Computed values

| crystal | space group | case | experiment | theory | remark | cell volume per atom [Å³ per atom] |
|---|---|---|---|---|---|---|
| CsNa5S6 (cesium sodium sulfide) | Amm2 | - | - | PET-MAD-S 1.6 (machine-learned potential) | - | 26.1 |
| YSc4N5 | I4/mmm | - | - | AM05 | - | 11.9 |
| KYS2 (potassium yttrium sulfide) | R-3m | [1-100] axis strained uniaxially by +1.5% | unstrained KYS2 (R-3m): volume 25.54 Å³/atom (293 K, diffraction) | PBE | - | 26.4 |
| Fe3Pt2Ni5 intermetallic | C2/m | - | - | PET-OMat-S (machine-learned potential) | - | 11.7 |
| CoCuTe3 (cobalt copper telluride) | C2/m | - | - | rev-vdW-DF2 | - | 22.0 |
| AsO6PbSb | P312 | under biaxial strain of -1% in the (0001) plane | - | PBE | - | 14.1 |
| HfZrV2O8 (hafnium zirconium vanadium oxide) | C222 | - | - | SevenNet-l3i5 (machine-learned potential) | - | 13.0 |
| NiCuAl2 | P4/mmm | -1% biaxial strain in the (100) plane | - | MACE-MPA-0 (machine-learned potential) | - | 12.4 |
| In4O4SeS | P-6m2 | - | - | AM05 | - | 15.6 |
| Mg3ZnO4 | C2/c | - | - | MACE-MPA-0 (machine-learned potential) | - | 9.8 |
| In3GaPSb3 | Pmm2 | +2.25% biaxial strain in the (001) plane | - | PBE | - | 32.9 |
| Co2Si | P63/mmc | - | Co2Si (Pnma): volume 10.89 Å³/atom (diffraction) | PBE | - | 10.7 |
| TaTi2Al6 intermetallic | C222 | - | - | PBEsol | - | 16.5 |
| NaCl-type sodium bromide | - | pressurized to 3 GPa | NaBr (Fm-3m) at ambient pressure: volume 26.64 Å³/atom (diffraction) | r2SCAN | - | 23.5 |
| CdZnSnO4 | Pmc21 | - | - | MACE-MPA-0+D3(BJ) (machine-learned potential) | doubtful: it relaxed to a cell whose proportions differ from the given one's by over 8% | 12.1 |
| C2Hf3Mo3N4 | P-3m1 | pressurized to 20 GPa | - | PBEsol | - | 10.5 |
| YAl3N4 (yttrium aluminum nitride) | C2/m | - | - | MACE-MPA-0 (machine-learned potential) | - | 12.2 |
| aurous iodide (AuI) | P6_3mc | - | AuI (P42/ncm): volume 32.48 Å³/atom (diffraction) | LDA | - | 31.9 |
| Zr4Co7Ge6 (zirconium cobalt germanide) | Im-3m | [001] axis strained uniaxially by -3% | - | MACE-MPA-0 (machine-learned potential) | - | 14.4 |
| Gd2GaAlO6 (gadolinium gallium aluminum oxide) | C2/m | - | - | MACE-MPA-0 (machine-learned potential) | - | 12.0 |
| AsGaIn2Sb2 | Imm2 | - | - | r2SCAN | - | 30.7 |
| Al2MnNi intermetallic | P4/mmm | under biaxial strain of -1.5% in the (100) plane | - | PBE | - | 12.4 |
| AlGaPSb | P3m1 | - | - | WC | - | 24.5 |
| MgZn3O4 (magnesium zinc oxide) | I-42m | under biaxial strain of +1.5% in the (100) plane | - | r2SCAN | - | 11.9 |